DFT results

ilmenite nickel titanium trioxide (space group R3̄, #148) by r2SCAN+U → formation energy -2.39 eV per atom; vs measured: formation enthalpy -1202 kJ/mol (298 K, Kubaschewski's thermochemical tables)
NaLi₅Sb₂ (space group R3̄m, #166) by r2SCAN meta-GGA → formation energy -0.71 eV per atom
Na₂TiMoO₆ (space group R3, #146) by r2SCAN meta-GGA → formation energy -2.51 eV per atom
Hf₂PbH₂ (space group P3̄m1, #164) by rev-vdW-DF2 → formation energy -0.19 eV per atom
barium diazide (space group C2/m, #12) by r2SCAN meta-GGA → formation energy -0.21 eV per atom; vs measured: Ba(N3)2 (P21/m): formation enthalpy -5.3 kcal/mol, or -0.0328 eV/atom
KHgBi (space group F4̄3m, #216) by r2SCAN meta-GGA → formation energy -0.27 eV per atom
CsAlSbBr7 (space group Cm) by r2SCAN meta-GGA → formation energy -1.25 eV per atom
NaCuO (space group Cmcm, #63) by rev-vdW-DF2 → formation energy -1.02 eV per atom
AlAsO4 (space group I41md) by HSE06 hybrid DFT → formation energy -2.02 eV per atom; vs measured: AlAsO4 (P3121): formation enthalpy -1431.1 kJ/mol (298.15 K)
PtPb4 (space group P4/nbm) by r2SCAN meta-GGA → formation energy -0.17 eV per atom
TaWB₂ (space group Amm2, #38) by DFT-LDA → formation energy -0.65 eV per atom
Ba2PbO3 (space group P2) by r2SCAN+rVV10 → formation energy -2.34 eV per atom